Benchmark for Na3DyCl6 (P21/c)

Volume: calculated: r2SCAN+rVV10 24.25 Å³/atom | experiment: 25.48 Å³/atom (293 K, diffraction)